First-principles data

MoZr2VN4 (P4mm), in the unit cell of HfZr2VN4 / DFT (PBE) / net spin moment: 0.1 μ_B/atom
Sb2Sr2MgFe2O8 (I4/mmm) / PBE+D3(BJ) / net spin moment: 0.4 μ_B/atom
Ba2Sr3Cr5O15 (P4mm) / DFT (r2SCAN) / net spin moment: 0.1 μ_B/atom
EuCo2Si2 (I4/mmm), -1% isotropic strain within the (001) plane / LDA (VWN) / net spin moment: 1.4 μ_B/atom
ordered FeS0.25Te0.75 (Pmm2), -1% isotropic strain within the (100) plane / DFT (r2SCAN) / net spin moment: 1.2 μ_B/atom
Mn2Co4InAl (R-3m) / DFT (PBE) / net spin moment: 1.0 μ_B/atom
H2FeO2, sheet, -1% biaxial strain in its plane / hybrid DFT (HSE06) / net spin moment: 0.8 μ_B/atom
CrFe4B2Si (I4/mcm), at p = 10 GPa / DFT (PBE) / net spin moment: 0.7 μ_B/atom
Mn6AlGaC2 (Fm-3m), magnetic ordering: ferromagnetic / WC / net spin moment: 0.8 μ_B/atom
bcc Fe (Im-3m) / LAK / net spin moment: 2.6 μ_B/atom [experiment: saturation moment per atom 2.22 μB (bulk)]
RuMoWTiO8 (Pm) / DFT (PBE) / net spin moment: 0.0 μ_B/atom
Mn3O2F4 (Pmn21) / DFT (PBE) / net spin moment: 1.4 μ_B/atom
TiRuO4 (P21/c), at p = 2.5 GPa / BLYP / net spin moment: 0.0 μ_B/atom
RuCoPtNi (Pmm2) / DFT (PBE) / net spin moment: 0.3 μ_B/atom
CrMnPSb (P3m1) / DFT (PBE) / net spin moment: 1.2 μ_B/atom
Mn3Si (Pm-3m) / LAK / net spin moment: 2.7 μ_B/atom
ordered FeS0.5Se0.5 (C222) / DFT (PBEsol) / net spin moment: 0.0 μ_B/atom
Li4Co3OF8 (Cm) / DFT (r2SCAN) / net spin moment: 0.6 μ_B/atom
VNbO4 (Cmmm), +3% uniaxial deformation along [010] / DFT (PBE) / net spin moment: 0.3 μ_B/atom
Ni3Pd (P-6m2) / DFT (PBEsol) / net spin moment: 0.6 μ_B/atom [experiment: Ni0.75Pd0.25 (alloy, Fm-3m): saturation moment per atom 0.59 μB]
MnNiP (P-62m) / DFT (LDA) / net spin moment: 0.7 μ_B/atom
La2Ru3Fe3Si4 (P2/m), -1.5% uniaxial deformation along [010] / DFT (PBEsol) / net spin moment: 0.3 μ_B/atom
InCrO3 (R3c), -1% biaxial strain in the (11-20) plane / DFT (LDA) / net spin moment: 0.6 μ_B/atom
CsK2Ni2F7 (I4/mmm) / DFT (r2SCAN) / net spin moment: 0.0 μ_B/atom